Calculations on Fe2STe (P21/m, monoclinic) with LDA (remark: doubtful: it includes the strain energy of another functional's geometry) yield a formation energy of -0.39 eV/atom.
Calculations on an isolated sheet of Ge3AsP2 with MACE-MPA-0+D3(BJ) (machine-learned potential) yield a formation energy of 0.11 eV/atom.
With optB88-vdW, we obtain for Pt5S2Se8 (C2/m, monoclinic) a formation energy of -0.40 eV/atom.
Calculations on rock-salt NaBr (Fm-3m) with PBEsol yield a formation energy of -1.68 eV/atom. When NaBr (Fm-3m) is measured, the formation enthalpy is -361 kJ/mol (compiled standard enthalpy).
Calculations on a sheet of 3R-MoSe2 (R3m) (1 layer) with rVV10 (remark: doubtful: it includes the strain energy of another functional's geometry) yield a formation energy of -0.47 eV/atom.
With optB88-vdW, we obtain for ZnMg3Se4 (Pm-3m, cubic) a formation energy of -1.08 eV/atom.
Calculations on AgLiBaGeSe4 (I-4, tetragonal) with PBEsol yield a formation energy of -0.93 eV/atom.
Calculations on Ta2O5 (Pbam) with r²SCAN yield a formation energy of -3.00 eV/atom. Experiment gives Ta2O5 (phase not stated) a formation enthalpy of -488.8 kcal/mol, or -3.028 eV/atom (298 K, combustion calorimetry).